Calculated properties

DFT (PBEsol) predicts that 2H-GeSi has an electron effective mass of 0.27 m_e. DFT (PBEsol) predicts that CuGeMgO6Sn (space group R3) has a formation energy of -1.7 eV/atom. DFT (PBE) gives Ba2I2O (space group Ibam) a formation energy of -2.3 eV/atom. GFN1-xTB (tight binding) gives lead selenide (PbSe) (space group Cmcm) (remark: doubtful: it relaxed to a cell whose proportions differ from the given one's by over 8%) a volume of 26 Å³/atom. Experiment gives PbSe (Fm-3m) a volume of 28.45 Å³/atom (120 K, diffraction). DFT (PBE) predicts that the yttrium vanadium selenide YVSe4 (space group Cmc21) (at 1.5 GPa) has a volume of 23 Å³/atom. PET-OMat-S (machine-learned potential) predicts that AgCd (space group Pm-3m) (remark: without LO-TO splitting) has a highest zone-center phonon of 122 cm-1. DFT (PBEsol) predicts that CdSnS3 (space group R32) (+3% shear strain between [0001] and [11-20]) has a mean distance to the nearest neighbour of 2.552 Å, a shortest distance from Cd to its first shell of neighbours of 2.542 Å and a longest distance from Cd to its first shell of neighbours of 2.852 Å. GFN1-xTB (tight binding) gives B2NP (space group R3m) (uniaxial [0001] strain of +2.4%, laterally clamped) (remark: without LO-TO splitting) a highest zone-center phonon of 910 cm-1. HSE06@PBE gives CO6Si2 (space group C222) (at 12 GPa) a calculated band gap of 8.0 eV. PW91 gives AlBN2 (space group P3m1) (+3% biaxial strain in the (0001) plane) an energy relative to the unstrained cell of 23.79 meV/atom and a mean in-plane stress, positive in tension of 14.31 GPa. MACE-MPA-0 (machine-learned potential) gives O8SiZr3 (space group Immm) a formation energy of -3.2 eV/atom. SevenNet-0 (machine-learned potential) gives the magnesium zinc oxide MgZn4O5 (space group I-4m2) a shear modulus (Hill average) of 38.52 GPa, a Young's modulus (Hill average) of 104.9 GPa, an elastic constant C11 of 197.3 GPa, an elastic constant C12 of 67.42 GPa, an elastic constant C13 of 114.2 GPa and an elastic constant C33 of 147.5 GPa. PET-OMat-S (machine-learned potential) gives the magnesium tin antimonide MgSnSb2 (space group Ima2) a formation energy of 0.0 eV/atom. r2SCAN meta-GGA gives a freestanding sheet of Pt2S2Se4Ti (uniaxial Δa/a0 = +1%, with a the shortest lattice vector) a lattice constant a of 3.642 Å, a lattice constant b of 18.22 Å, a mean distance to the nearest neighbour of 2.443 Å, a height between the outermost atoms of 3.121 Å, a shortest distance from Se to its first shell of neighbours of 2.471 Å and a longest distance from Se to its first shell of neighbours of 2.651 Å. DFT (PBE) predicts that the cadmium indium aluminum oxide CdInAlO4 (space group R3m) ([11-20], [0001] shear strain component = +2.25%) has an energy relative to the unstrained cell of 0.552 meV/atom and a shear stress of 0.642 GPa. HSE03 gives Rb2Cs2PBr (space group R-3m) (on the lattice of Rb2Cs2PCl) (remark: doubtful: the step to a band edge, which was taken from another method's bands, may not hold here) a calculated smallest direct gap of 0.641 eV. DFT-LDA predicts that Al3B4N7 (space group Cm) (at 4 GPa) has an electron effective mass of 0.56 m_e. DFT-LDA predicts that Hf3Ag3Sn2 (space group P4mm) has a density of 12.04 g/cm³, a mean distance to the nearest neighbour of 2.875 Å, a lattice constant a of 4.385 Å, a lattice constant c of 7.863 Å and a mean distance from the Hf site to its 12 nearest neighbours of 3.033 Å. r2SCAN meta-GGA predicts that the tin tungsten oxide SnWO5 (space group Cm) (at 2.5 GPa) has a longest distance from W to its first shell of neighbours of 2.227 Å and a change in volume of -1.869 %. DFT (PBEsol) predicts that intermetallic RuCoAg2 (space group Fm-3m) has a magnetic moment of 0.8 μB/atom. PBE+D3(BJ) predicts that GeSSe (space group P3m1) has a shear modulus (Hill average) of 22.17 GPa, a Young's modulus (Hill average) of 56.16 GPa, an elastic constant C11 of 127.0 GPa, an elastic constant C12 of 43.77 GPa, an elastic constant C13 of 17.60 GPa and an elastic constant C33 of 33.71 GPa. r2SCAN meta-GGA gives AgCs2I6In double perovskite a volume of 42 Å³/atom. GFN1-xTB (tight binding) predicts that the indium gallium aluminum phosphide InGaAlP3 (space group P3m1) has a volume of 23 Å³/atom. DFT (PBEsol) gives the potassium lanthanum tin oxide KLaSn2O6 (space group P4/mmm) a volume of 13 Å³/atom. DFT (PBEsol) predicts that Ge3Si3Sn2 (space group P3m1) (at 2 GPa) has a lattice constant a of 4.041 Å, a lattice constant c of 13.38 Å, a density of 4.735 g/cm³ and a mean distance to the nearest neighbour of 2.455 Å. PET-OMAD-S (machine-learned potential) predicts that In3P2Sb (space group P3m1) has a formation energy of -0.1 eV/atom. r2SCAN meta-GGA gives Y2Sc5GaN8 (space group P4/mmm) a formation energy of -1.8 eV/atom. SevenNet-l3i5 (machine-learned potential) gives NaAlGe (space group P4/nmm) a formation energy of -0.2 eV/atom. DFT (PBE) gives intermetallic Fe2CoPdNi4 (space group C2/m) (-0.75% uniaxial strain parallel to [010]) a density of states within about 0.2 eV of the Fermi level of 0.749 states/eV per atom, a spin polarisation near the Fermi level of -59.29 %, a largest spin moment on one atom of 2.906 μB, an energy relative to the unstrained cell of 0.306 meV/atom and a uniaxial stress, positive in tension of -1.060 GPa. DFT-LDA gives the gallium aluminum antimonide GaAlSb2 (space group P-4m2) a calculated smallest direct gap of 0.463 eV. PBEsol0 gives anatase titanium dioxide (space group I41/amd) a calculated smallest direct gap of 4.661 eV. Experiment gives it a smallest direct gap of 3.98 eV (anatase, experiment quoted from earlier work). DFT (PBEsol) predicts that HgMn3S2Te2 (space group P3m1) has a magnetic moment of 1.8 μB/atom.